Computed values

C30H15IN9 [P1], at 1 GPa / HSE06+D3(BJ) (remark: doubtful: a missing or small moment may come from starting with too little spin, or none) / largest local spin magnetic moment μ_spin 0.000 μB
MnK3Cl5 [I4/mcm] / r²SCAN+rVV10 / largest local spin magnetic moment μ_spin 4.363 μB
Ga3InFe2Se8 [C2], spin-polarized, FM / MS-PBEl / largest local spin magnetic moment μ_spin 3.329 μB
HNiOF [R3m], parallel spin alignment / r2SCAN / largest local spin magnetic moment μ_spin 1.723 μB
HfTa2VO8 [C222], at 9 GPa / HSE06 / largest local spin magnetic moment μ_spin 2.465 μB
magnetite (triiron tetraoxide), +4.5% shear deformation between [110] and [001] / r2SCAN / largest local spin magnetic moment μ_spin 3.822 μB; vs lab value: unstrained Fe3O4 (Fd-3m): ordered moment = 3.82 μB (for Fe, A site, polarized neutron diffraction)
neptunium(III) bromide [P63/m] / HSE03 / largest local spin magnetic moment μ_spin 3.971 μB
PtFe3Si4 [R3] / LAK / largest local spin magnetic moment μ_spin 0.906 μB
CrRbS2O8 [P-3] / r2SCAN / largest local spin magnetic moment μ_spin 2.843 μB
K2BaIrO4 [I-4m2] / optPBE-vdW / largest local spin magnetic moment μ_spin 1.578 μB
CrRbI3 [C2/m] / mBJ / largest local spin magnetic moment μ_spin 3.722 μB
β-O [R-3m] / BEEF-vdW / largest local spin magnetic moment μ_spin 0.821 μB
W3VTe8 [P-6m2] / BEEF-vdW / largest local spin magnetic moment μ_spin 0.973 μB
vanadium(IV) oxybromide [Immm], opposite spins on successive (001) layers / r²SCAN+D3(BJ) / largest local spin magnetic moment μ_spin 1.118 μB / total energy referenced to the ferromagnetically initialised calculation -0.39 meV per V atom
FeLaKCl6 [P312] / r2SCAN / largest local spin magnetic moment μ_spin 3.616 μB
InNiTlF6 [P312], at the lattice parameters of TlNiGaF6 / SCAN+rVV10 / largest local spin magnetic moment μ_spin 1.742 μB
NaLi2CrF6 [R-3], on the lattice of NaLi2MoF6 / WC / largest local spin magnetic moment μ_spin 2.772 μB
cesium tetrafluoromanganate(II) [I4/mmm] / HSE06 / largest local spin magnetic moment μ_spin 4.647 μB
Co2MgCaSi2 [P-3m1], at p = 6 GPa / SCAN+rVV10 / largest local spin magnetic moment μ_spin 0.614 μB
MnV3Zn2O8 [R-3m], +1.5% (0001) biaxial strain / HSE06 / largest local spin magnetic moment μ_spin 4.040 μB
VMnLi4P3O12 [P1] / SOGGA / largest local spin magnetic moment μ_spin 4.470 μB
double perovskite MoMnBa2O6 [Fm-3m] / vdW-DF-cx / largest local spin magnetic moment μ_spin 3.537 μB; vs lab value: ordered moment = 3.87 μB (for Mn, 1.5 K, neutron powder diffraction)
Na2TlFeO4 [P2/m] / MS-B86bl / largest local spin magnetic moment μ_spin 4.071 μB
Sn3VS7Se [P3m1], (0001) in-plane biaxial strain of -3%, no out-of-plane cell relaxation / HSE06+D3(BJ) / largest local spin magnetic moment μ_spin 1.146 μB